B13N2 [R-3m, rhombohedral]; HSE06 hybrid DFT; theoretical band gap: 0.00 eV
Ba2SmInTe5 [Cmc21]; r2SCAN+rVV10 (remark: 4f levels left out); theoretical band gap: 1.01 eV
K3NaPu2Se6 [C2/m, monoclinic]; HSE06 hybrid DFT; theoretical band gap: 1.29 eV
kapellasite (Cu3Zn(OH)6Cl2); HSE06 hybrid DFT; theoretical band gap: 3.81 eV
AgMnSe2 [P3m1]; HSE06 hybrid DFT; theoretical band gap: 0.00 eV
Sr2ThZrN4 [P2/m, monoclinic]; HSE06 hybrid DFT; theoretical band gap: 1.02 eV
CsZnH3 [P2_1/c, monoclinic]; HSE06 hybrid DFT; theoretical band gap: 4.65 eV
K3NdDy2O6 [C2/m, monoclinic]; r2SCAN meta-GGA (remark: 4f levels left out); theoretical band gap: 4.32 eV
spinel Mn ferrite; GW (G₀W₀@HSE06); theoretical band gap: 2.36 eV; vs expt.: MnFe2O4 (Fd-3m): optical gap 1.5 eV (nanostructure, 6 nm, diffuse reflectance)
ScTi2Te4 [C2/m, monoclinic]; HSE06 hybrid DFT; theoretical band gap: 0.54 eV
CdMn2Br6 [P-31m, trigonal]; HSE06 hybrid DFT; theoretical band gap: 4.05 eV
Li2NiRhO4 [P2/m, monoclinic]; r2SCAN+U; theoretical band gap: 0.00 eV
SrCrAmO4 [I4mm, tetragonal]; r2SCAN+U; theoretical band gap: 0.47 eV
SrScMg4 [F-43m, cubic]; r2SCAN meta-GGA; theoretical band gap: 0.00 eV
CaLa2H8 [Immm, orthorhombic]; HSE06 hybrid DFT; theoretical band gap: 2.02 eV
CoNi2AuN [P4/mmm, tetragonal]; r2SCAN meta-GGA; theoretical band gap: 0.00 eV
Ag5S [Cmmm, orthorhombic]; r2SCAN meta-GGA; theoretical band gap: 0.00 eV
TlU(PO4)2 [P-3m1]; HSE06 hybrid DFT; theoretical band gap: 3.87 eV
Ba8Pt4Au [Cm, monoclinic]; r2SCAN meta-GGA; theoretical band gap: 0.00 eV
CrIrI6 [C2, monoclinic]; HSE06 hybrid DFT; theoretical band gap: 1.74 eV
YSb4Te7 [P-3m1, trigonal]; r2SCAN+rVV10; theoretical band gap: 0.00 eV
GdBrCl2 [C2/m, monoclinic]; HSE06 hybrid DFT; theoretical band gap: 5.29 eV
RaPb2S3 [Immm, orthorhombic]; HSE06 hybrid DFT; theoretical band gap: 2.15 eV
IrAsCl2 [P3m1]; HSE06 hybrid DFT; theoretical band gap: 2.95 eV
Tl2U2SnTe6 [C2/m, monoclinic]; HSE06 hybrid DFT; theoretical band gap: 1.12 eV
NiRh5Al6 [Immm, orthorhombic]; r2SCAN meta-GGA; theoretical band gap: 0.00 eV
NaLiMnO3 [C2/m, monoclinic]; HSE06 hybrid DFT; theoretical band gap: 3.65 eV
LaIrPdGe2 [P4/nmm]; HSE06 hybrid DFT; theoretical band gap: 0.00 eV
C14H12CuN4O4 [P2_1/c, monoclinic]; r2SCAN+rVV10; theoretical band gap: 1.83 eV
Ca4ScTa3N8 [R-3m, rhombohedral]; HSE06 hybrid DFT; theoretical band gap: 0.00 eV
RbTl2HoCl6 [R3, rhombohedral]; HSE06 hybrid DFT (remark: 4f levels left out); theoretical band gap: 5.25 eV
CoRh4Ga3 [Pmmm, orthorhombic]; r2SCAN meta-GGA; theoretical band gap: 0.00 eV